WC run on HfZr3V2N6 (space group P-3m1) (remark: doubtful) finished: DOS near E_F (about ±0.4 eV) = 0.630 states/eV per atom
GGA-PBEsol run on alpha-rhombohedral boron, uniaxial strain ε = -3% along [1-100] finished: avg. transverse strain ε_T = 0.584 %
PET-OMAD-S (machine-learned potential) run on WSe3 (tungsten triselenide) (space group P6/mmm) finished: mean atomic volume = 31.5 A^3/atom
PBE0@PBE run on WO3 (tungsten trioxide) (space group Pm-3m), +1% biaxial strain parallel to (001), zero out-of-plane strain finished: calculated minimum direct band gap = 3.744 eV [experimental value: unstrained WO3 (P21/c): smallest direct gap = 3.5 eV (direct optical gap, photoelectrochemical)]
MACE-MPA-0 (machine-learned potential) run on ordered Mg0.75Zn0.25O (space group C2/m), C2/m configuration, 46% heteroatomic pairs finished: mean atomic volume = 9.8 A^3/atom
rev-vdW-DF2 run on ZnPbO2 (space group P4mm) finished: mean atomic volume = 17.0 A^3/atom
GGA-PBEsol run on SnZrTi2O8 (space group Pmm2) finished: cell length a = 3.452 angstrom, unit-cell parameter b = 3.489 angstrom, unit-cell parameter c = 10.45 angstrom, ρ_calc = 5.721 g cm⁻³, average nearest-neighbor distance = 1.971 angstrom, shortest Sn–neighbor distance in the first coordination shell = 2.010 angstrom
PET-OMAD-S (machine-learned potential) run on ordered Mg0.25Zn0.75O (space group Cm), under biaxial strain of -1.5% in the (100) plane finished: mean atomic volume = 11.7 A^3/atom
PET-OMAD-S (machine-learned potential) run on GeSi3C3Sn (space group P3m1), under biaxial strain of -1.5% in the (0001) plane finished: mean atomic volume = 13.6 A^3/atom
GW (G0W0 from PBE) run on ordered MoS1.5Se0.5 (space group P3m1), uniaxial strain ε = -1% along [0001] (remark: doubtful) finished: calculated energy gap = 0.98 eV [experimental value: MoS1.5Se0.5 (alloy, P63/mmc): optical gap = 1.79 eV (1 layer, photoluminescence)]
PBE+U run on Cr2Rh2O7 (space group Fd-3m) finished: formation energy per atom = -1.53 eV/atom
mBJ run on ordered Cd0.8Zn0.2Se (space group I-4m2), uniaxial strain ε = +0.8% along [001] finished: hole effective mass m_h* harmonically averaged over directions = 0.403 m0
HSE run on BiAsSeTe2 (space group R3m) finished: calculated minimum direct band gap = 0.222 eV
BLYP run on δ-TiH2 (space group Fm-3m), at 3 GPa finished: DOS near E_F (about ±0.2 eV) = 0.612 states/eV per atom, Fermi velocity averaged over the Fermi surface = 1.847 10⁵ m/s
MACE-MPA-0 (machine-learned potential) run on ZrNbO4 (space group P4/mmm), +3.38% shear strain between [110] and [001] finished: strain energy = 1.536 meV atom⁻¹, shear component of the stress tensor = 1.315 GPa
r²SCAN run on Zn3As2 (space group P42/nmc) finished: calculated minimum direct band gap = 0.191 eV [experimental value: Zn3As2 (I41/acd): band gap = 1.0 eV]
GGA-PBEsol run on ordered CdSe0.25Te0.75 (space group Cm), Cm configuration, 46% heteroatomic pairs finished: formation energy per atom = -0.41 eV/atom
GW (G0W0 from LDA) run on CsLi3S2 (space group P-3m1), +2% biaxial strain in the (0001) plane finished: calculated minimum direct band gap = 4.566 eV
GW (G0W0 from PBE) run on Ga4Te3S (space group P3m1) finished: calculated energy gap = 0.65 eV
GGA-PBEsol run on Hf4Co7Ge6 (space group Im-3m) finished: formation energy per atom = -0.67 eV/atom
GGA-PBE run on half-Heusler MnPtSn (space group F-43m), under biaxial strain of -1% in the (111) plane finished: net magnetic moment μ = 1.17 Bohr magnetons per atom [experimental value: unstrained MnPtSn (F-43m): net moment = 1.14 μB/atom]
rSCAN run on InSbSeTe2, isolated sheet finished: calculated minimum direct band gap = 1.048 eV
GGA-PBEsol run on FeCoB2 (space group Pmn21), +3% strain along [010], no Poisson relaxation (remark: doubtful) finished: strain energy = 7.886 meV atom⁻¹
GGA-PBEsol run on TiNbN2 (space group P-6m2), +3% uniaxial strain along [0001], other dimensions held finished: DOS near E_F (about ±0.2 eV) = 0.439 states/eV per atom, Fermi velocity averaged over the Fermi surface = 3.629 10⁵ m/s, strain energy = 17.26 meV atom⁻¹, σ (uniaxial, tension positive) = 18.52 GPa
PET-OMat-S (machine-learned potential) run on AgLaW2Se8 (space group I-4) (remark: without LO-TO splitting) finished: maximum zone-center phonon frequency (no LO-TO splitting) = 295 1/cm
GGA-PBEsol run on In2CS (space group R-3m) finished: mean atomic volume = 16.6 A^3/atom
rVV10 run on WTe2 (tungsten ditelluride) (space group R3m) finished: mean atomic volume = 26.8 A^3/atom
optB88-vdW run on In2O3 (indium oxide) (space group Pbcn) (remark: doubtful: it includes the strain energy of another functional's geometry) finished: ΔE relative to Ia-3 = 32.89 meV atom⁻¹
GFN1-xTB (tight binding) run on Ga8PAs6Sb (space group Pmm2) finished: mean atomic volume = 24.4 A^3/atom
MACE-MPA-0 (machine-learned potential) run on Al2SeS, sheet, +1.5% biaxial strain in its plane finished: strain energy = 3.931 meV atom⁻¹, average in-plane stress σ_2D (+ tensile, − compressive) = 1.349 N/m
GFN1-xTB (tight binding) run on W2MoReS8 (space group Cm), under biaxial strain of -1% in the (100) plane finished: DOS near E_F (about ±0.4 eV) = 0.248 states/eV per atom
LAK run on Ti2CuAl (space group P4/mmm) (remark: doubtful: it includes the strain energy of another functional's geometry) finished: formation energy per atom = -0.19 eV/atom